Formula & Symmetry & System & Theory & Remark & Result & expt. \\
\hline
AlZnPdY & F-43m & - & DFT-PBE & - & elastic constant C44 11.92 GPa; Poisson's ratio (Hill average) 0.427; longitudinal speed of sound in a polycrystal 4.136 km/s; transverse speed of sound in a polycrystal 1.472 km/s; elastic Debye temperature 189.0 K & - \\
In6P3As2Sb & P3m1 & - & MACE-MPA-0+D3(BJ) (machine-learned potential) & - & elastic constant C44 17.75 GPa & - \\
BaNa$_4$S$_2$Br$_2$ & P4/mmm & - & DFT-PBEsol & doubtful: the cell is unstable against strain in DFT & elastic constant C44 4.72 GPa; Poisson's ratio (Hill average) 0.346; longitudinal speed of sound in a polycrystal 3.422 km/s; transverse speed of sound in a polycrystal 1.659 km/s; elastic Debye temperature 176.5 K & - \\
cubic PbTiO3 & Pm-3m & - & DFT-PBEsol & - & elastic constant C44 100.7 GPa; Poisson's ratio (Hill average) 0.278; longitudinal speed of sound in a polycrystal 6.210 km/s; transverse speed of sound in a polycrystal 3.442 km/s; elastic Debye temperature 497.8 K & C44 = 62 GPa (cubic paraelectric, 783 K); PbTiO3 (phase not stated): Poisson's ratio = 0.2 (approximate, ceramic with PbTiO3 main phase); PbTiO3 (P4mm): Debye temperature = 337 K (polycrystal, calorimetric, specific heat) \\
TiCu & P-6m2 & - & EAM (force field) & doubtful: it relaxed to a cell whose proportions differ from the given one's by over 8% & elastic constant C44 37.04 GPa; Poisson's ratio (Hill average) 0.345; longitudinal speed of sound in a polycrystal 4.795 km/s; transverse speed of sound in a polycrystal 2.334 km/s; elastic Debye temperature 316.1 K & Cu0.5Ti0.5 (alloy, amorphous): Debye temperature = 326 K (calorimetric, melt-spun ribbon, from low-temperature T^3 term, pulse calorimetry); TiCu (amorphous): Poisson's ratio = 0.36 (293 K) \\
LaRuFe2O6 & R3 & - & PET-OMat-S (machine-learned potential) & - & elastic constant C44 45.62 GPa & - \\
HgMg$_2$STe$_2$ & P3m1 & - & PET-MAD-S 1.6 (machine-learned potential) & - & elastic constant C44 12.76 GPa; Poisson's ratio (Hill average) 0.339; longitudinal speed of sound in a polycrystal 3.562 km/s; transverse speed of sound in a polycrystal 1.759 km/s; elastic Debye temperature 188.1 K & - \\
Ni$_2$Th & P6/mmm & - & DFT-PBEsol & - & elastic constant C44 20.00 GPa & - \\
In4AlP5 & R3m & - & GFN1-xTB (tight binding) & - & elastic constant C44 23.78 GPa & - \\
Zn$_4$Sb$_2$S & P4/mmm & - & PET-MAD-S 1.6 (machine-learned potential) & - & elastic constant C44 24.11 GPa & - \\
BiLi$_6$RbO$_6$ & R-3m & - & MACE-MPA-0 (machine-learned potential) & - & elastic constant C44 51.08 GPa; Poisson's ratio (Hill average) 0.253; longitudinal speed of sound in a polycrystal 5.977 km/s; transverse speed of sound in a polycrystal 3.437 km/s; elastic Debye temperature 503.8 K & - \\
Al$_2$GaAs$_3$ & P3m1 & in the unit cell of GaAl$_2$P$_3$ & PET-MAD-S 1.6 (machine-learned potential) & - & elastic constant C44 35.44 GPa; Poisson's ratio (Hill average) 0.335; longitudinal speed of sound in a polycrystal 5.920 km/s; transverse speed of sound in a polycrystal 2.952 km/s; elastic Debye temperature 360.7 K & - \\
Ga$_3$PAsSb & P3m1 & - & SevenNet-l3i5 (machine-learned potential) & - & elastic constant C44 26.35 GPa & - \\
GeSi$_7$ & I-42m & - & PET-MAD-S 1.6 (machine-learned potential) & - & elastic constant C44 66.83 GPa; Poisson's ratio (Hill average) 0.237; Vickers hardness (empirical estimate) 8.164 GPa; longitudinal speed of sound in a polycrystal 7.581 km/s; transverse speed of sound in a polycrystal 4.450 km/s; elastic Debye temperature 536.9 K & - \\
wurtzite zinc telluride & - & - & MACE-MPA-0 (machine-learned potential) & - & elastic constant C44 17.80 GPa; Poisson's ratio (Hill average) 0.306; longitudinal speed of sound in a polycrystal 3.729 km/s; transverse speed of sound in a polycrystal 1.971 km/s; elastic Debye temperature 211.2 K & ZnTe (F-43m): Poisson's ratio = 0.3, longitudinal speed of sound = 3.8 km/s (298 K); ZnTe (cubic, F-43m): Debye temperature = 225 K (single crystal) \\
GaCr$_3$P & Pm-3m & - & DFT (LDA) & - & elastic constant C44 16.09 GPa; largest spin moment on one atom 2.204 μB; Poisson's ratio (Hill average) 0.314 & - \\
GeSi$_3$C$_4$ & P3m1 & - & PET-OMat-S (machine-learned potential) & - & elastic constant C44 147.2 GPa & - \\
rock-salt indium(III) arsenide & - & - & DFT-PBEsol & - & elastic constant C44 17.86 GPa; Poisson's ratio (Hill average) 0.317; longitudinal speed of sound in a polycrystal 4.036 km/s; transverse speed of sound in a polycrystal 2.089 km/s; elastic Debye temperature 246.7 K & InAs (F-43m): Poisson's ratio = 0.3, longitudinal speed of sound = 4.2 km/s, transverse speed of sound = 2.35 km/s; InAs (sphalerite, F-43m): Debye temperature = 249 K (0 K) \\
Mn$_3$CoTe$_4$ & P-3m1 & - & PET-OMat-S (machine-learned potential) & not the ground state & elastic constant C44 29.92 GPa & - \\
Pd3Ni3Zn2N2 & P4mm & - & MACE-MPA-0 (machine-learned potential) & - & elastic constant C44 39.95 GPa & - \\
Al$_3$TiO$_6$ & R3 & - & MACE-MPA-0 (machine-learned potential) & - & elastic constant C44 99.56 GPa & - \\
Sn$_2$SSe & R-3m & - & DFT-PBEsol & - & elastic constant C44 50.89 GPa & - \\
SmZnSi & P4/nmm & - & MACE-MPA-0 (machine-learned potential) & - & elastic constant C44 41.30 GPa & - \\
Co & Fm-3m & - & DFT-PBEsol & - & elastic constant C44 165.9 GPa; largest spin moment on one atom 1.670 μB; transverse speed of sound in a polycrystal 3.519 km/s; elastic Debye temperature 535.3 K & C44 = 92 GPa (298 K), Debye temperature = 410 K (cubic); Co (P63/mmc): transverse speed of sound = 3000 m/s; Co (cubic close-packed (fcc), nanocrystalline, Fm-3m): ordered moment = 1.8 μB (film, 21.6 nm, for Co, 300 K, SQUID magnetometry) \\